Computed values

compound	space group	case	functional	remark	result	lab value
SbS2	-	two-dimensional crystal	BLYP+D3	-	electron affinity 2.89 eV	-
orthorhombic In3Zn3Sc2	Pmmm	Nb on the Sc site, 12.5% Nb doping	HSE	-	density of states within about 0.4 eV of the Fermi level 0.337 states/eV per atom	-
tetragonal SnFr2I4	I4/mmm	(100) slab, 6.1 Å thin film	GGA-PBEsol	-	surface energy 0.06 J/m2	-
cubic NbBaO3	-	-	r2SCAN+SOC	-	density of states within about 0.4 eV of the Fermi level 0.289 states/eV per atom	-
triclinic Ag2Rb4As2SeS7	P1	middle pair	vdW-DF2	-	calculated widest gap near the Fermi level 1.343 eV; calculated gap between filled and empty levels 1.343 eV	-
NiAs-type magnesium telluride	-	Ge on the Te site, 1 in every 24 substituted	HSE	-	calculated widest gap near the Fermi level 0.880 eV; calculated gap between filled and empty levels 0.880 eV; net spin moment of the cell 2 μB	undoped MgTe (F-43m): band gap = 3.6 eV
SrCa3Pd4P4	Pmm2	-	r²SCAN	-	energy of formation -1.12 eV/atom	-
tetragonal triuranium silicide	I4/mcm	Ge on the Si site, 12.5% Ge doping	HSE	-	density of states within about 0.4 eV of the Fermi level 1.118 states/eV per atom	-
PtNi2Ga	I-4m2	neutral Ga-on-Pt antisite, 32-atom cell	HSE	-	density of states within about 0.4 eV of the Fermi level 0.559 states/eV per atom	-
tetragonal AcSrO2I	I4mm	-	HSE	-	elastic constant C44 4.08 GPa; Poisson's ratio (Hill average) 0.307; longitudinal speed of sound in a polycrystal 2.946 km/s; transverse speed of sound in a polycrystal 1.554 km/s; elastic Debye temperature 174.6 K	-
tetragonal zinc monoselenide	P4_2/mnm	(100) slab, 10.3 Å thin film	r2SCAN+D3(BJ)	-	surface energy 0.39 J/m2	ZnSe (F-43m): surface energy = 0.6 J/m² ((110) face, fracture energy, fracture experiments)
monoclinic GaIn2BP4	Pm	neutral P vacancy defect (site 4 of 4), 32-atom supercell	r2SCANh	-	largest spin moment on one atom 0.108 μB	-
orthorhombic ZnCaO2	Pnma	Ag on the Ca site, 1 in every 8 substituted	r²SCAN	-	substitution energy 6.98 eV	-
monoclinic ZnHgBe2Se4	Cm	(010) slab, 7.7 Å thin film	HISS+SOC	-	ionization energy 6.57 eV	-
BiGa4In	-	film with its surfaces parallel to the (11-20) planes, ca. 7 Å thick, outermost gallium exchanged for zinc	HSE	-	calculated band gap 0.00 eV	-
Cr2GaSe4	Fd-3m	neutral Ar interstitial, 28-atom cell, from the pure elements	HSE	doubtful: it includes the strain energy of another functional's geometry	defect formation energy 3.22 eV	-
tetragonal AlWTi2	P4/mmm	-	LDA	-	density of states within about 0.2 eV of the Fermi level 0.620 states/eV per atom; mean Fermi velocity 3.812 10⁵ m/s	-
hexagonal Al3AgLa3Ge2	P-62m	(10-10) slab, 18.9 Å thin film	HSE03	doubtful: it includes the strain energy of another functional's geometry	surface energy 0.93 J/m2	-
Li2AgAsS4	I-42m	(100) surface, 11.1 Å film	sX-LDA	-	ionization energy 6.62 eV	-
tetragonal SnCrO4	I-4m2	(100) slab, 3.8 Å thin film	r²SCAN	-	mean distance to the nearest neighbour 1.864 Å; distance between the film's outermost nuclei 3.542 Å; shortest distance between two atoms 1.700 Å	-
BaRhO6I	P312	(11-20) surface, 10.5 Å film	GGA-PBEsol	-	ionization energy 5.32 eV	-
orthorhombic CdAg2SiS4	Pmn2_1	Zn on the Ag site, 1 in every 8 substituted	r²SCAN	-	substitution energy 0.59 eV	-
cubic PtV7	Im-3m	-	HSE12s	-	density of states within about 0.4 eV of the Fermi level 0.801 states/eV per atom	-
monoclinic Ga4Ag2Sc3	C2/m	(001) slab, 21.8 Å thin film	r²SCAN	-	work function 4.15 eV	-
orthorhombic CdMg3S2Se2	Cmm2	neutral Se vacancy defect, 32-atom host supercell, chemical potentials taken from the elemental phases	mBEEF	-	defect formation energy 3.73 eV	-
monoclinic In7AsSb6	Cm	-	HSE	-	density of states within about 0.4 eV of the Fermi level 0.055 states/eV per atom	-
Ca2Rh6B	Fm-3m	(111) surface, 14.0 Å film	BEEF-vdW	doubtful: it includes the strain energy of another functional's geometry	surface energy 1.45 J/m2	-
orthorhombic Mo3TiS6Se2	Pmm2	neutral Mo vacancy defect (next to 6 S), 24-atom host supercell, chemical potentials taken from the elemental phases	r2SCAN+D3(BJ)	doubtful: the cell, or its vacuum, may be too small for this result	defect formation energy 4.61 eV	-
Ba3Sc2Bi4	C2/m	neutral Ba vacancy (3-fold site), 27-atom cell, from the pure elements	WC	doubtful: it includes the strain energy of another functional's geometry	defect formation energy 3.96 eV	-
Hf2Pt9Bi	P4/mmm	neutral Pt-on-Hf antisite, 24-atom cell	HSE	-	density of states within about 0.4 eV of the Fermi level 0.405 states/eV per atom	-
VPd14Ga	P4/mmm	neutral Ga-on-Pd antisite (site 5 of 5), 32-atom cell	WC	-	density of states within about 0.4 eV of the Fermi level 0.974 states/eV per atom	-
trigonal TaHfS2Te2	P3m1	neutral Te vacancy defect (next to 3 Ta), 24-atom host supercell, chemical potentials taken from the elemental phases	r2SCAN+D3(BJ)	-	defect formation energy 1.66 eV	-